Calculated properties

Compound, Symmetry, Case, Theory, Remark, Result, lab value
C8H5FN2O6, P-1, -, DFT-LDA, doubtful: it includes the strain energy of another functional's geometry, heat of formation -0.45 eV/atom, -
Nb6AgPd3, Amm2, -, HSE, -, volume 16.9 Å³/atom, -
ScPtAlGe, Cmcm, -, vdW-DF3-opt2, -, DOS within ~0.2 eV of EF 0.354 states/eV per atom, -
double perovskite Ca2CoTeO6, -, in the ferromagnetic phase, r²SCAN, -, heat of formation -2.20 eV/atom, -
LaFeSnN, P4/nmm, spins ferromagnetic, r²SCAN, -, volume 18.6 Å³/atom, -
Hf4Zr2InBi2, Amm2, -, GGA-PBEsol, -, volume 22.5 Å³/atom, -
CsGaSe3, Cc, -, HSE, -, volume 35.4 Å³/atom, CsGaSe3 (P21/c): volume 32.34 Å³/atom (diffraction)
ordered GaSe0.5S0.5, R3m, (0001)-plane biaxial strain: +2%, rev-vdW-DF2, -, lowest zone-center optical phonon frequency (negative if imaginary) 61.20 cm⁻¹, -
ordered PbGe0.4Sn0.6, Imm2, -, N12, -, heat of formation 0.28 eV/atom, -
VGaF3, Pm-3m, -, PBEsol+U, -, maximum local spin moment 2.726 Bohr magnetons, -
InGa2B2Bi5, R3m, (0001)-plane biaxial strain: +3.6%, SCAN, -, DOS within ~0.2 eV of EF 0.205 states/eV per atom, -
TiNiSi3, Cmmm, -, GGA-PBEsol, -, lowest zone-center optical phonon frequency (negative if imaginary) 77.24 cm⁻¹, -
Rb4HfS4, I-42m, -, GGA-PBEsol, -, harmonic mean of the directional hole effective masses 2.779 m_e, -
Ni7Si, Fm-3m, -, SevenNet-l3i5 (machine-learned potential), without LO-TO splitting, highest Γ-point phonon frequency 310 cm⁻¹, -
NpCuNO, P4/nmm, -, MACE-MPA-0 (machine-learned potential), -, lowest zone-center optical phonon frequency (negative if imaginary) -70.85 cm⁻¹, -
Mo2Au, I4/mmm, pressure: 10 GPa, PET-OMAD-S (machine-learned potential), -, volume 15.2 Å³/atom, -
LaPtPO, P4/nmm, -, GGA-PBEsol, -, DOS within ~0.2 eV of EF 0.346 states/eV per atom, -
BaCaCdSb2, Cmc21, +3% [100] uniaxial strain, r²SCAN, -, computed lowest direct bandgap 0.610 eV, -
AuAl, P21/m, +1.5% [001] uniaxial strain, r²SCAN, -, DOS within ~0.2 eV of EF 0.222 states/eV per atom, -
Cu3AgTiTe4, I222, (001)-plane biaxial strain: -0.8%, ωB97X, -, computed bandgap 5.38 eV, -
Ge2Cu3ZnO6, P4mm, lattice fixed to that of Ge2Sn3ZnO6, PBEsol+DMFT, -, long-time d-shell moment in the paramagnet (maximum over sites) 0.827 Bohr magnetons; max. d-shell μ_inst 0.933 Bohr magnetons, -
TaCoCu4, F-43m, -, EAM (force field), -, "speed of sound (longitudinal, polycrystalline) 4.510 km s⁻¹; vt (polycrystal) 2.308 km s⁻¹; Debye temperature (elastic) 331.0 K", -
MgTaRu2, Fm-3m, -, r²SCAN, -, volumetric mass density 11.22 g cm⁻³; mean nearest-neighbor separation 2.695 angstrom; unit cell dimension a 6.224 angstrom; average distance from the Ru site to its 8 nearest neighbors 2.695 angstrom, -
HfWCN, P3m1, -, MACE-MPA-0 (machine-learned potential), -, lowest zone-center optical phonon frequency (negative if imaginary) 42.53 cm⁻¹, -